Computed values

InGaSb2 in P-4m2 (3 + 3 superlattice) was studied in GGA-PBE, where its bulk modulus equals 40 GPa.

Within PET-MAD-S 1.6 (machine-learned potential), monoclinic TiTaWVC2 in Pm (1/1 SL) is found to have a volume of 12.4 Å³/atom.

Within r²SCAN, tetragonal ordered Sn0.5Ge0.5O2 in P-421m is found to have a volume of 10.7 Å³/atom.

CdHgZn2Te4 in P3m1 (1 + 1 superlattice) was studied in Stillinger-Weber (force field), where its bulk modulus equals 48 GPa.

A 2D sheet of gallium selenide (GaSe) was studied in HSE, where its electron affinity equals 3.42 eV.

Within PBEsol+D3, a sheet of BiSbSeTe2 (two layers, parallel, Te over Sb) (remark: doubtful) is found to have an electron affinity of 4.55 eV.

Within HSE, a 2D sheet of WSeTe (remark: doubtful) is found to have an electron affinity of 3.74 eV.

Within GGA-PBE, tetragonal Hf2ZrTiO8 in P-4m2 (1/1 SL) is found to have an electron effective mass of 1.28 m_e.

Within PET-OMat-S (machine-learned potential), cubic GdPtBi in F-43m is found to have a volume of 26.1 Å³/atom.

rhombohedral IrNi3 in R-3m was studied in GGA-PBE, where its lattice constant a equals 2.613 Å, its lattice constant c equals 24.65 Å, its density equals 12.58 g/cm³, its mean distance to the nearest neighbour equals 2.520 Å and its mean distance from Ni to its 12 nearest neighbours equals 2.572 Å.

rutile hafnia in P42/mnm was studied in PET-OMat-S (machine-learned potential), where its volume equals 12.7 Å³/atom. Experimentally, HfO2 (P21/c) has a volume of 11.53 Å³/atom (diffraction).

monoclinic Pb2Sn2S2TeSe in Pc (2/2 SL) was studied in PET-OMat-S (machine-learned potential), where its bulk modulus equals 32 GPa.

Within AM05, monoclinic PtPdSe4 in P2/m is found to have a volume of 20.5 Å³/atom.

A 2D sheet of ScSbSe2Te (bilayer, parallel stacking, Te over Sb) was studied in PBE+D3(BJ) (remark: doubtful), where its work function equals 3.86 eV.

MgZnSnSiO6 in R3 (1 + 1 superlattice) was studied in GGA-PBE (remark: doubtful), where its hole mass (harmonic mean over directions) equals 2.194 m_e.

monoclinic LiCuClBr in Pm (2/2 SL) was studied in rSCAN (remark: doubtful: it includes the strain energy of another functional's geometry), where its formation energy equals -1.22 eV/atom.

BaSrCa2N2Cl2 in R3m (1 + 1 superlattice) was studied in GGA-PBE, where its formation energy equals -1.45 eV/atom.

hexagonal MnCoSi in P63/mmc was studied in GGA-PBEsol, where its density of states within about 0.4 eV of the Fermi level equals 0.802 states/eV per atom, its spin polarisation near the Fermi level equals -18.27 % and its largest spin moment on one atom equals 2.122 μB. When MnCoSi (Pnma) is measured, the ordered moment is 2.2 μB (for Mn, roughly, in the non-collinear state).

hexagonal Mn3Sn in P63/mmc was studied in GGA-PBE, where its formation energy equals 0.12 eV/atom.

A 2D sheet of tungsten disulfide (WS2) (bilayer, parallel stacking, S over W) was studied in PBE+D3(BJ) (remark: doubtful), where its ionization potential equals 5.29 eV.

Within optB88-vdW, tetragonal AlInGa2As4 in P-4m2 (1/1 SL) is found to have an electron effective mass of 0.03 m_e.

A 2D sheet of manganese disulfide (MnS2) was studied in GGA-PBEsol (remark: not the ground state), where its density of states within about 0.2 eV of the Fermi level equals 0.359 states/eV per atom, its spin polarisation near the Fermi level equals -24.65 % and its largest spin moment on one atom equals 2.724 μB.

tetragonal CsKAl2F8 in P-4m2 (1/1 SL) was studied in PET-MAD-S 1.6 (machine-learned potential), where its volume equals 17.7 Å³/atom.

Within GGA-PBE, tetragonal Zn4S2TeSe in P-4m2 (2/2 SL) (remark: doubtful: it includes the strain energy of another functional's geometry) is found to have a formation energy of -0.69 eV/atom.